DFT results

BEEF-vdW predicts that stannite Cu2CdSnSe4 in I-42m (-3% uniaxial strain along [100]) has an average volume per atom of 26 Å3/atom. Measurements on unstrained Cu2CdSnSe4 (I-42m) find a volume of 24.26 Å³/atom (diffraction).